Calculated properties

We ran HSE06 on CaY2InO (P4/mmm) and found that its computed VBM–CBM gap is 0.00 eV.

When Ta7Mo (#65) (-0.8% biaxial strain in the (010) plane) is calculated with TPSS, the near-Fermi-level density of states (DOS, window half-width ≈ 0.2 eV) is 1.178 states/eV per atom.

We ran LDA on Sr2MgP2 (Cmc21) and found that its computed VBM–CBM gap is 1.17 eV.

We ran PBEsol+DMFT on W3VC4 (Pmm2) and found that its largest long-lived d-shell local moment in the paramagnetic state is 0.155 Bohr magnetons, its instantaneous d-shell moment (maximum over sites) is 1.744 Bohr magnetons and its m*/m_band is 1.082.

When Ta3Ag (#223) is calculated with PBEsol, the near-Fermi-level density of states (DOS, window half-width ≈ 0.2 eV) is 1.488 states/eV per atom.

When ZnCuAl (#40) is calculated with r2SCAN+SOC, the computed VBM–CBM gap is 0.00 eV.

We ran optPBE-vdW on TaS2 (R-3m) (remark: without LO-TO splitting) and found that its ω_max(Γ) is 363 cm-1. In experiments on TaS2 (2H, P63/mmc), the highest zone-centre phonon is 400 cm⁻¹ (Raman spectroscopy).

When Mg2Pd (I4/mmm) is calculated with PET-OMat-S (machine-learned potential), the softest optical mode frequency at q = 0 (negative if unstable) is 162.0 cm-1.

We ran PET-OMat-S (machine-learned potential) on CsMgAgTe2 (I-4m2) and found that its Voigt–Reuss–Hill shear modulus is 9.71 GPa, its aggregate Young's modulus Y (VRH) is 24.89 GPa, its C11 is 44.60 GPa, its C12 is 7.21 GPa, its C13 is 10.94 GPa and its C33 is 26.92 GPa.

When Y2Cu2Zn (#71) is calculated with PET-MAD-S 1.6 (machine-learned potential), the ΔH_f is -0.32 eV atom⁻¹.

We ran r2SCAN on Ti2Ga (#194) and found that its ΔH_f is -0.46 eV atom⁻¹. As measured, it has a formation enthalpy of -0.4042 eV/atom (powder, 298 K, direct synthesis calorimetry).

We ran r2SCAN on NaCaAsO4 (I-4) and found that its volume per atom is 17.3 A^3/atom. In experiments on NaCaAsO4 (Pnma), the volume is 14.32 Å³/atom (173 K, diffraction).

We ran rVV10 on Cd5Cu (#123) (on the lattice of Au5Cu) and found that its near-Fermi-level density of states (DOS, window half-width ≈ 0.2 eV) is 0.316 states/eV per atom.

When ZrNb5 (#65) is calculated with r2SCAN (remark: doubtful), the room-temperature resistivity is 56.1 μΩ·cm.

When RhIr7 (#225) is calculated with GFN1-xTB (tight binding), the isotropic aggregate V_P is 4.215 km s⁻¹, the transverse sound velocity v_t of the polycrystalline aggregate is 2.323 km s⁻¹ and the Debye temperature from elastic wave velocities is 312.1 K.

When MgMnCo2 (#123) is calculated with r2SCAN, the magnetic moment is 1.01 Bohr magnetons per atom.

We ran r2SCAN on NbVFe2Sb2 (#115) and found that its volume per atom is 16.6 A^3/atom.

We ran r2SCAN+rVV10 on VCrB2 (Amm2) and found that its volume per atom is 8.5 A^3/atom.

We ran PBEsol on PdAg (#59) and found that its volume per atom is 15.5 A^3/atom.

We ran r2SCAN+D3(BJ) on Ag2ZnIn (I-4m2) and found that its near-Fermi-level density of states (DOS, window half-width ≈ 0.2 eV) is 0.287 states/eV per atom and its mean Fermi velocity ⟨v_F⟩ is 10.08 10⁵ m/s.

When W (#223) (-0.75% biaxial strain in the (001) plane) is calculated with PET-OMat-S (machine-learned potential), the E_strained − E_unstrained is 3.878 meV/atom and the mean biaxial stress (tension positive) is -5.074 GPa.

When Hg4Zn2S3Se3 (#156) (-1.5% biaxial strain in the (0001) plane) is calculated with revPBE0, the computed E_g (direct) is 1.058 eV.

We ran SOGGA on Tl2ZrF6 (P-3m1) (at 2.5 GPa) and found that its computed VBM–CBM gap is 4.63 eV.

We ran r2SCAN+rVV10 on Tl3Cd2Cl7 (I4/mmm) (remark: doubtful) and found that its hole eff. mass (directional harmonic avg.) is 1.711 mₑ.

We ran LDA on VAl2 (#191) and found that its near-Fermi-level density of states (DOS, window half-width ≈ 0.2 eV) is 0.960 states/eV per atom and its mean Fermi velocity ⟨v_F⟩ is 2.366 10⁵ m/s.

We ran r2SCAN on ilmenite-type ZnTiO3 (+2.4% biaxial strain in the (0001) plane) and found that its (0001) out-of-plane strain is -1.908 %.

We ran PET-OMAD-S (machine-learned potential) on HgZn4SeTe4 (#8) (+0.75% biaxial strain in the (001) plane) and found that its softest optical mode frequency at q = 0 (negative if unstable) is 24.91 cm-1.

When HgTe (F-43m) (+1.2% biaxial strain in the (001) plane) is calculated with SOGGA, the softest optical mode frequency at q = 0 (negative if unstable) is 109.1 cm-1.

We ran r2SCAN+SOC on Y3InN (Pm-3m) and found that its near-Fermi-level density of states (DOS, window half-width ≈ 0.2 eV) is 0.396 states/eV per atom.

When ScPd5S (#123) is calculated with HSE03+SOC, the computed VBM–CBM gap is 0.00 eV.

We ran r2SCAN on In2AlGaP3As (#8) and found that its computed E_g (direct) is 1.420 eV.

When Al2PSb (P3m1) (+3% biaxial strain in the (0001) plane, other dimensions held) is calculated with HSE06, the computed E_g (direct) is 0.722 eV, the E_strained − E_unstrained is 21.61 meV/atom and the mean biaxial stress (tension positive) is 4.428 GPa.